At the DFT (PBEsol) level, Hf<sub>4</sub>O<sub>12</sub>SnZn<sub>3</sub> in Im-3 (+2.4% uniaxial strain along [110], other dimensions held) (remark: doubtful) shows an energy difference ΔE with respect to the unstrained lattice of 5.999 meV per atom.

According to DFT (PBEsol), NbO<sub>3</sub>Pb in Pm-3m has a unit-cell edge length a of 4.039 angstrom, a mass density of 8.773 g/cm³, an average nearest-neighbor distance ⟨d<sub>NN</sub>⟩ of 2.187 angstrom, a shortest O–neighbor distance in the first coordination shell of 2.019 angstrom and a first-shell O bond distance (max.) of 2.019 angstrom.

According to PET-MAD-S 1.6+D3(BJ) (machine-learned potential), LaAlO3 in R-3 (at 4.5 GPa) has a V/N of 11.9 Å³/atom. In experiments on LaAlO3 (Pm-3m) at ambient pressure, the volume is 11.08 Å³/atom (diffraction).

According to DFT (PBE), CdInO<sub>4</sub>Sc in R3m (+3% uniaxial strain along [0001]) has a mean lateral strain ε<sub>lat</sub> of -0.723 %.

At the GFN1-xTB (tight binding) level, Ge<sub>2</sub>Si<sub>2</sub>Sn in R3m shows a G<sub>H</sub> of 27.05 GPa, an aggregate Young's modulus Y (VRH) of 71.67 GPa, an elastic constant C<sub>11</sub> of 105.5 GPa, an elastic constant C<sub>12</sub> of 51.81 GPa, an elastic constant C<sub>13</sub> of 43.66 GPa and an elastic constant C<sub>33</sub> of 124.1 GPa.

According to LAK, Hg<sub>2</sub>SSe in P3m1 (-1.2% biaxial strain in the (0001) plane) has an energy difference ΔE with respect to the unstrained lattice of 2.222 meV per atom and an average in-plane stress (tensile positive) of -0.972 GPa.

According to DFT (PBEsol), Ti2C in R-3m (-1% biaxial strain in the (10-10) plane) has a calculated energy band gap of 0.00 eV.

At the r2SCAN meta-GGA level, AuSi2N3 in Cmc2_1 (+1.2% (100) biaxial strain) shows a calculated direct gap E<sub>g</sub>,dir of 2.103 eV.

According to DFT (PBEsol), lanthanum yttriate (LaYO<sub>3</sub>) in P3m1 has a ΔE<sub>f</sub> of -3.56 eV per atom.

At the DFT-LDA level, InGaN2 in P3m1 (on the lattice of InAlN2) shows an average nearest-neighbor distance ⟨d<sub>NN</sub>⟩ of 1.970 angstrom and an average of the 4 shortest interatomic distances from the Ga site of 1.958 angstrom.

At the HSE06 hybrid DFT level, ε-iron monosilicide in P2<sub>1</sub>3 (remark: doubtful: the step to a band edge, which was taken from another method's bands, may not hold here) shows a calculated direct gap E<sub>g</sub>,dir of 1.468 eV. Experiment gives it a smallest direct gap of 0.08 eV (single crystal, 4.2 K, infrared reflectivity and THz spectroscopy).

At the PBE+D3(BJ) level, B1 zinc(II) oxide (-1.6% biaxial strain in the (001) plane) shows a V/N of 9.9 Å³/atom. In experiments on unstrained ZnO (P63mc), the volume is 11.90 Å³/atom (293 K, diffraction).

At the rVV10 level, InSc5N5Sb in P3m1 shows a ΔE<sub>f</sub> of -1.28 eV per atom.

At the MACE-MPA-0 (machine-learned potential) level, Ti3Rh5 in Pbam (+2.25% shear strain between [100] and [001]) shows an energy difference ΔE with respect to the unstrained lattice of 2.050 meV per atom and a σ<sub>shear</sub> of 1.990 GPa.

At the PW91 level, WMn2Al in Fm-3m shows a net spin moment of 0.22 μ_B/atom.

According to r2SCAN meta-GGA, an isolated sheet of gallium(II) telluride (GaTe) has an EA of 3.71 eV.